First-principles data

B3LYP gives tetragonal HfO₆Pb₂Zr [P4/mmm, no. 123] a calculated min. direct gap of 3.996 eV. PET-OMAD-S (machine-learned potential) predicts that m-zirconium(IV) oxide has a shear modulus (VRH average) of 83.26 GPa, a polycrystalline Young's modulus (Hill) of 212.5 GPa, a polycrystalline Poisson's ratio ν (Hill average) of 0.276, an aggregate compressional wave velocity VP of 6.768 km/s, a S-wave velocity of the polycrystalline material of 3.765 km/s and a Debye temperature derived from elastic moduli of 551.2 K. Experiment gives it a shear modulus of 97 GPa (monoclinic, polycrystal, extrapolated to zero porosity), a Young's modulus of 240 GPa (monoclinic, ceramic) and a Poisson's ratio of 0.3 (monoclinic, ceramic). Experiment gives ZrO2 (phase not stated) a longitudinal speed of sound of 7020 m/s (ceramic, sample density 5.70 g/cm3) and a transverse speed of sound of 3660 m/s (ceramic, sample density 5.70 g/cm3). WC gives A15 AuNb₃ a calculated E_gap of 0.00 eV. When AuNb3 (Pm-3n) is measured, the band gap is 0 eV (a metal, no gap). DFT-PBEsol predicts that hexagonal ReS₂Se₂Ta [P-6m2, no. 187] (remark: doubtful: it includes the strain energy of another functional's geometry) has a heat of formation of -0.59 eV per atom.